First-principles data

We ran r2SCAN meta-GGA on KCoMnTe$_{2}$ in Cc, no. 9 and found that its modulus of rigidity is 12 GPa and its Young's modulus is 32 GPa.

When Tl$_{7}$MoP$_{8}$O$_{16}$F$_{16}$ in C2/m, no. 12 is calculated with r²SCAN+rVV10, the modulus of rigidity is 7 GPa and the Young's modulus is 19 GPa.

We ran r²SCAN+rVV10 on Ta$_{4}$S in P4/nmm, no. 129 and found that its magnetic moment per atom is 0.00 μB/atom.

As measured, Ba2ZnTeO6 (12-layer polytype, R-3m) has a band gap of 3.52 eV (powder, UV-visible absorption). We ran HSE06 hybrid DFT on Ba$_{2}$ZnTeO$_{6}$ in Fm$\bar{3}$m, no. 225 and found that its calculated energy gap is 2.76 eV.

We ran r2SCAN meta-GGA on a (01$\bar{1}$2) slab of Al$_{2}$Cr$_{4}$O$_{9}$ in P$\bar{3}$c1, no. 165 and found that its ionization energy is 5.30 eV.

We ran r2SCAN meta-GGA on VCoAs in Pnma, no. 62 and found that its magnetic moment per atom is 0.00 μB/atom.

We ran r2SCAN meta-GGA on the (001) surface of Lu5MgHf2N8 in C2/m and found that its specific surface energy is 1.37 J/m2.

We ran r2SCAN meta-GGA on a (102) slab of MgNi$_{2}$Si$_{2}$ in I4/mmm, no. 139 (ISPIN = 1) and found that its electron work function is 4.31 eV.

We ran r²SCAN+U on CdFe$_{16}$Ge$_{7}$O$_{32}$ in Cm, no. 8 and found that its largest local moment is 3.91 μ_B, its magnetic polarization J is 0.00 T and its FM stabilisation energy against the most favourable competing order is -37 meV per magnetic atom.

We ran r2SCAN meta-GGA on Li$_{18}$CaMg$_{2}$Hf$_{6}$Zr$_{6}$N$_{24}$ in C2/m, no. 12 and found that its formation energy per atom is -1.40 eV/atom.

When Cu$_{2}$SiO$_{3}$ in C2/c, no. 15 is calculated with r2SCAN meta-GGA, the formation energy per atom is -1.68 eV/atom.

When MnFe2O4 (Fd-3m) is measured, the optical gap is 1.5 eV (nanostructure, 6 nm, diffuse reflectance). When spinel manganese ferrite (start: r²SCAN) is calculated with G0W0@r²SCAN, the G₀W₀(r²SCAN) bandgap is 1.29 eV, the minimum spin-conserving direct band gap (r2SCAN+G0W0) is 1.29 eV, the CBM spin splitting (G0W0, r²SCAN starting point) is 2.08 eV and the spin splitting ΔE$_{VBM}$ (G₀W₀/r²SCAN) is 0.58 eV.

When Sr$_{3}$Zn$_{2}$As$_{2}$S$_{2}$ in R$\bar{3}$m, no. 166 is calculated with r²SCAN+rVV10, the bulk modulus B$_{0}$ is 59 GPa.

When Rb2BiSbTe4 in R-3m is calculated with r²SCAN+rVV10, the modulus of rigidity is 17 GPa and the Young's modulus is 43 GPa.

We ran HSE06 hybrid DFT on Ca$_{5}$Mg$_{4}$V$_{6}$O$_{24}$ in Fddd, no. 70 and found that its formation energy per atom is -2.86 eV/atom.

When Si on P's site in AgInP2O7 in P21/c is calculated with r²SCAN, against HSE06's band edges, the depth of the deepest CTL from the closest band edge is 1.86 eV, the defect acceptor level above the valence band edge is 1.86 eV, the classical carrier capture barrier ΔE$_{b}$ is 0.60 eV and the acceptor-related emission peak energy is 1.59 eV.

When Zr$_{3}$SiO$_{8}$ in I$\bar{4}$2m, no. 121 is calculated with r2SCAN meta-GGA, the modulus of rigidity is 40 GPa and the Young's modulus is 114 GPa.

When SrGaSbO in P6$_{3}$mc, no. 186 is calculated with HSE06 hybrid DFT, the calculated direct band gap is 1.96 eV and the calculated SOC-corrected band gap is 1.34 eV.

When CsNa2Ba2H4I2Cl in I4/mmm is calculated with r2SCAN meta-GGA, the mean atomic volume is 26.7 Å³ per atom.

We ran r2SCAN meta-GGA on MoP2S in P-1 and found that its calculated energy gap is 0.00 eV.

When Hf5Si4 in P41212 is calculated with r2SCAN meta-GGA, the calculated energy gap is 0.00 eV.

When Mn$_{8}$Ge in I4/mmm, no. 139 is calculated with r2SCAN meta-GGA (remark: the magnetic order is undecided), the largest local moment is 3.70 μ_B, the magnetic polarization J is 0.00 T and the absolute value of the spin polarization at E$_{F}$ is 0.00 %.

When Ba$_{32}$Y$_{15}$CuO$_{48}$F$_{16}$ in Cm, no. 8 is calculated with r2SCAN meta-GGA, the formation energy per atom is -3.41 eV/atom.

We ran DD-r²SCANH with spin-orbit coupling on HgCdBe$_{2}$Te$_{4}$ in I$\bar{4}$, no. 82 and found that its smallest vertical gap relative to the band gap E$_{g}$, both from DD-r2SCANH is 0.00 eV.